Computed values

When WMoN2 [P63/mmc] (+3% uniaxial strain along [1-100]) is calculated with PBEsol, the length of lattice vector a is 2.887 Å, the lattice constant c is 11.34 Å, the theoretical density is 12.73 g/cm^3, the mean nearest-neighbor separation is 2.158 Å, the minimum distance from W to its nearest neighbors is 2.197 Å and the maximum first-shell bond length around tungsten is 2.204 Å.
When Tm2Mn3Rh9As7 [P-6] is calculated with PBE, the length of lattice vector a is 10.01 Å and the lattice constant c is 3.850 Å.
We ran rev-vdW-DF2 on h-boron nitride [P63/mmc] (+1.2% biaxial strain parallel to (0001)) and found that its length of lattice vector a is 2.540 Å, its lattice constant c is 6.561 Å, its theoretical density is 2.248 g/cm^3, its mean nearest-neighbor separation is 1.467 Å, its minimum distance from N to its nearest neighbors is 1.467 Å and its maximum first-shell bond length around nitrogen is 1.467 Å. In experiments on unstrained BN (hexagonal, P63/mmc), a = 2.5, c = 6.7 Å and the density is 2.2 g/cm³.
We ran PBEsol on Pb3ZrTi2O9 [Pm] (+2.25% biaxial strain parallel to (001)) and found that its length of lattice vector a is 5.915 Å, its unit-cell edge length b is 4.051 Å, its lattice constant c is 8.805 Å, its theoretical density is 7.793 g/cm^3, its mean nearest-neighbor separation is 2.015 Å and its minimum distance from Pb to its nearest neighbors is 2.384 Å.
We ran r2SCAN on V5CN4 [R-3m] and found that its length of lattice vector a is 2.907 Å, its lattice constant c is 35.60 Å, its theoretical density is 6.172 g/cm^3, its mean nearest-neighbor separation is 2.040 Å, its minimum distance from N to its nearest neighbors is 2.040 Å and its maximum first-shell bond length around nitrogen is 2.109 Å.
When stannite-type copper manganese tin sulfide (+1% biaxial strain parallel to (110)) is calculated with PBEsol, the length of lattice vector a is 5.421 Å, the lattice constant c is 10.79 Å, the theoretical density is 4.492 g/cm^3, the mean nearest-neighbor separation is 2.314 Å, the minimum distance from S to its nearest neighbors is 2.281 Å and the maximum first-shell bond length around sulfur is 2.464 Å. Experimentally, unstrained Cu2MnSnS4 (I-42m) has a = 5.518, c = 10.807 Å (polycrystal). Experimentally, unstrained Cu2MnSnS4 (tetragonal, I-42m) has a density of 4.38 g/cm³.
When RbMnTe2 [I-4m2] is calculated with PBE, the length of lattice vector a is 4.366 Å, the lattice constant c is 14.80 Å, the theoretical density is 4.655 g/cm^3, the mean nearest-neighbor separation is 2.929 Å, the minimum distance from Te to its nearest neighbors is 2.637 Å and the maximum first-shell bond length around tellurium is 2.637 Å. Experimentally, it has a = 4.539, c = 15.055 Å (single crystal, single-crystal X-ray diffraction).
We ran PBEsol on RuCo2Si6 [Immm] (under 7.5 GPa pressure) and found that its length of lattice vector a is 3.731 Å, its unit-cell edge length b is 5.545 Å, its lattice constant c is 11.11 Å, its theoretical density is 5.600 g/cm^3, its mean nearest-neighbor separation is 2.291 Å and its minimum distance from Ru to its nearest neighbors is 2.401 Å.